First-principles data

| Compound | Space group | System | Method | Remark | Result | measured |
|---|---|---|---|---|---|---|
| AlB2-type niobium diboride | - | neutral H in an interstitial position (H_{i}), 24-atom cell, Nb-rich | optB88-vdW | doubtful: it includes the strain energy of another functional's geometry | formation energy 2.43 eV | - |
| BaZn2Ga6 | P4/mmm | Li-on-Ga substitution (Li_{Ga}) (10-fold site), 1 in 24 | LDA | - | density of states within about 0.4 eV of the Fermi level 0.328 states/eV per atom | - |
| Co3B (tricobalt boride) | Pnma | (1 0 0) face, 10.2 Å film | r²SCAN+rVV10 | - | density of states within about 0.2 eV of the Fermi level 0.761 states/eV per atom; spin polarisation near the Fermi level -47.67 %; largest spin moment on one atom 1.921 μB | - |
| NaAg3ZrSe4 | P-43m | - | GAM | - | hole mass (harmonic mean over directions) 0.778 m_e; shear modulus (Hill average) 8.57 GPa; Young's modulus (Hill average) 22.65 GPa; elastic constant C11 36.81 GPa; elastic constant C12 13.39 GPa; elastic constant C44 6.93 GPa | - |
| MgPt5Ag2 | I4/mmm | (100) surface, 9.8 Å film | PBEsol | - | work function 5.03 eV | - |
| Ge2SSe | - | neutral Se monovacancy (V_{Se}) in a sheet, 32-atom cell | PBEsol | - | electron affinity 3.80 eV | - |
| SrNiGa3 | I4mm | (1 0 0) face, 4.3 Å film | HSE12s | doubtful: it includes the strain energy of another functional's geometry | surface energy 0.97 J/m² | - |
| double perovskite Ca2FeOsO6 | - | - | HSE06 | doubtful | theoretical widest gap near the Fermi level 2.171 eV; theoretical gap between filled and empty levels 2.171 eV; largest spin moment on one atom 4.158 μB | band gap = 1.2 eV |
| La5Ag | P4/mmm | - | PBEsol | - | density of states within about 0.4 eV of the Fermi level 1.351 states/eV per atom | - |
| BaSr2Lu4O9 | R3 | - | MACE-MPA-0 (machine-learned potential) | - | elastic constant C44 46.23 GPa; highest zone-centre vibration of the computed cell 670.0 cm⁻¹; energy of mixing from Ba3Lu4O9 and Sr3Lu4O9 in the R3 structure -12.09 meV/atom; Poisson's ratio (Hill average) 0.282; longitudinal speed of sound in a polycrystal 5.057 km/s; transverse speed of sound in a polycrystal 2.788 km/s | - |
| TiCoAl | Cmcm | (0 0 1) face, 4.0 Å film | optB86b-vdW | - | density of states within about 0.2 eV of the Fermi level 1.265 states/eV per atom | - |
| Mg3Y2 | P4/mmm | - | MEAM (force field) | - | lowest optical phonon at the zone centre (negative if imaginary) 50.92 cm⁻¹ | - |
| NbCo | P2/m | - | MACE-MPA-0 (machine-learned potential) | - | volume 14.3 Å³ per atom | - |
| FeNiZn2 | P4mm | - | PBEsol | - | lattice constant a 2.590 Å; lattice constant c 7.144 Å | - |
| La2YRhPd2Sn3 | Amm2 | (0 1 0) face, 6.5 Å film | HSE06 | - | theoretical band gap 0.00 eV | - |
| RbAg3Te2 | C2/m | (1 1 0) face, 8.7 Å film | PBEsol | - | surface energy 0.29 J/m² | - |